Computed values

Task: estimate the DFT (r2SCAN) result for orthorhombic Ba4AlSi3 (barium aluminum silicide) (space group Pmc21, No. 26).
Answer: net moment 0.05 μB per atom

Q: What does DFT (r2SCAN) give for trigonal NaLiSO4 (space group P31c, No. 159)?
A: The volume is 12.8 Å³ per atom.

Q: What does hybrid DFT (HSE06) give for tetragonal ThOS (space group P4/nmm, No. 129)?
A: The energy of formation is -3.24 eV per atom.

Task: estimate the an optimally tuned hybrid (PBE-based) result for orthorhombic PbLaCuS3 (lead lanthanum copper sulfide) (space group Cmcm, No. 63).
Answer: tuned share of exact exchange at short range 23.6 % and spread of the Wannier function that it's tuned on 0.80 Å²

Q: What does r2SCAN's bands fitted to HSE06's (with spin-orbit coupling) give for rhombohedral RbScTe2 (rubidium scandium telluride) (space group R-3m, No. 166)?
A: The band gap of the bands used, in HSE06 with spin-orbit coupling is 1.27 eV.

Q: What does the Wannier-Mott model (on r2SCAN's masses and permittivity) give for chalcopyrite NaPN2?
A: The radius of the exciton by the Wannier-Mott model is 2.7 Å and the binding energy of the exciton by the Wannier-Mott model is 0.706 eV.

Q: What does r2SCAN+rVV10 give for rhombohedral AgPbF3 (silver lead fluoride) (space group R3c, No. 161)?
A: The density is 8.00 g/cm³, the energy above competing phases is 28 meV/atom and the cohesive energy is 3.77 eV/atom.

Task: estimate the r2SCAN+rVV10 result for CuAg3Al9 (space group I4mm).
Answer: density 5.14 g/cm³, energy above competing phases 34 meV/atom, cohesive energy 3.67 eV/atom and states at Fermi level 0.32 per eV per atom

Q: What does r2SCAN, averaged at 300 K give for BiMg2InO6 (space group R3)?
A: The mean hole mass is 3.64 mₑ.

Experiment gives HfSe3 (P21/m) a hole mass of 0.27 m_e (along b, nano-ARPES).
Task: estimate the a calculation of effective masses (r2SCAN on HSE06+D3's structure, without spin-orbit coupling) result for HfSe3 (space group P21/m).
Answer: hole mass in the lightest direction 0.21 mₑ, hole mass in the heaviest direction 2.60 mₑ, holes' distance to the next band at their edge 0.35 eV, electrons' least distance to the next band, among the states near their edge 0.22 eV, holes' least distance to the next band, among the states near their edge 0.11 eV and distance from the electrons' edge to the other spin's 0.00 eV

Task: estimate the r2SCAN+rVV10 result for rhombohedral NaSc4Se5 (sodium scandium selenide) (space group R3m, No. 160).
Answer: lowest plasma frequency of any direction 1.12 eV, highest plasma frequency of any direction 3.36 eV, root-mean-square Fermi velocity 3.41 10⁵ m/s, resistivity times mean free path 23.8 10⁻¹⁶ Ω m², resistivity times mean free path, along the best axis 17.2 10⁻¹⁶ Ω m² and resistivity times mean free path, along the worst axis 102.1 10⁻¹⁶ Ω m²

Task: estimate the DFT (r2SCAN) result for CaPd2H2 (space group Immm).
Answer: energy of formation -0.45 eV per atom

Task: estimate the hybrid DFT (HSE06) result for monoclinic RbSbO2 (space group C2/c, No. 15).
Answer: volume 21.8 Å³ per atom

Task: estimate the r2SCAN with spin-orbit coupling result for rhombohedral PbHfO3 (lead hafnium oxide) (space group R3c, No. 161).
Answer: Rashba coefficient of the valence edge in r2SCAN 0.35 eV Å and valley splitting of the valence edge in r2SCAN 0.000 meV

Q: What does G0W0@r2SCAN (with r2SCAN's spin-orbit coupling added) give for monoclinic RbTlBi2S4 (rubidium thallium bismuth sulfide) (space group P2/m, No. 10)?
A: The calculated least direct gap by G0W0 with spin-orbit coupling is 1.00 eV and the calculated excess of the least direct gap over the band gap by G0W0 with spin-orbit coupling is 0.00 eV.

In the lab, GaTeCl (Pnnm) shows a volume of 28.80 Å³/atom (diffraction).
Q: What does a learned potential, on a structure that the potential relaxed and DFT didn't give for cubic GaTeCl (space group P213, No. 198)?
A: The volume by a learned potential, on a structure that it relaxed and DFT didn't is 27.93 Å³ per atom, the formation energy by a learned potential, on a structure that it relaxed and DFT didn't is -0.787 eV per atom and the energy above rivals by a learned potential, on a structure that it relaxed and DFT didn't is 90 meV per atom.

Q: What does hybrid DFT (HSE06) give for Cs2(N3)(OH) (space group Pnma)?
A: The calculated least direct gap is 5.37 eV.

Q: What does r2SCAN+D4 give for monoclinic SbOBr (space group P21/m, No. 11)?
A: The frequency of ¹²¹Sb's highest NQR line is 125.3 MHz.

Task: estimate the hybrid DFT (HSE06) result for monoclinic ordered Cs0.5Rb0.5CuSe (space group P21/m, No. 11).
Answer: calculated least direct gap 2.62 eV

Q: What does DFT (r2SCAN) give for CaAl2Si2-type BaMg2As2 (space group P-3m1, No. 164) (temperature: 300, grain: 50)?
A: The lattice thermal conductivity in its best direction at 300 K by the Boltzmann equation in r2SCAN is 6.68 W/(m K), the mean lattice thermal conductivity with one isotope of each element at 300 K by the Boltzmann equation in r2SCAN is 6.24 W/(m K), the share of the heat-carrying phonons' scattering that is by four-phonon collisions at 300 K by the Boltzmann equation in r2SCAN is 7 %, the free path beyond which half of the heat is carried at 300 K by the Boltzmann equation in r2SCAN is 38.5 nm and the share of the lattice thermal conductivity in r2SCAN at 300 K that is left in grains of 50 nm is 52 %.

Q: What does DD-r2SCANH with spin-orbit coupling give for tetragonal PbBrF (space group P4/nmm, No. 129)?
A: The excess of the least direct gap over the band gap by DD-r2SCANH is 0.00 eV.

Q: What does r2SCAN+rVV10 give for half-Heusler MgCuBi (space group F-43m)?
A: The net moment is 0.00 μB per atom.

Task: estimate the DD-r2SCANH with spin-orbit coupling result for tetragonal CsNbO2F2 (space group P4/mmm, No. 123).
Answer: calculated band gap 3.81 eV

Q: What does DFT (r2SCAN) give for tetragonal Th2Au2Cd intermetallic (space group P4/mbm, No. 127)?
A: The energy of formation is -0.64 eV per atom.